formula; space group; system; theory; remark; net magnetic moment [μB/atom]; experimental value
perovskite-type GdRh₃B; -; -; LDA; -; 1.38; saturation moment per atom = 1.384 μB (cubic perovskite, powder, in a saturating field, SQUID magnetometry)
TiZrN₂; #187; fixed HfZrN₂ cell; PBEsol; -; 0.15; -
MnFe₂Pt₄Pd₅; #47; fixed MnFe₂Pt₄Ni₅ cell; PBEsol; -; 1.01; -
NiPSe₃; #146; +0.75% (0001) biaxial strain; TASK; -; 0.00; -
BaSrCo₄O₈; #44; -; r2SCAN; -; 0.00; -
ScVBi2O6; C2/c; -; PBE+U; -; 0.20; -
CsCrOF₃; #55; -; r2SCAN; -; 0.00; -
full-Heusler MnPd₂Sb; -; +0.8% uniaxial strain parallel to [001]; r2SCAN+rVV10; -; 1.12; unstrained MnPd2Sb (Fm-3m): saturation moment per atom = 1.1 μB (powder)
W₂CoNi; #123; -; PBE; not the ground state; 0.27; -
Li₂Cr₂TeO₆; #12; -; r2SCAN; -; 0.00; -
MnMoGe₂; #4; +2% (001) biaxial strain; LDA; -; 0.59; -
Na11Li3Ni2O9; P1; -; r2SCAN; -; 0.16; -
PbSrRu2O6; Fm-3m; on the lattice of BaSrRu2O6; BLYP; -; 0.35; -
Pt₄Co₂Ge₃; #38; +1% (001) biaxial strain; PBE; -; 0.18; -
MnPd; #12; pressurized to 12 GPa; PBE; -; 0.00; -
FeCoB₂; #38; +4.5% [001]/[100] shear strain; PBE; -; 0.22; -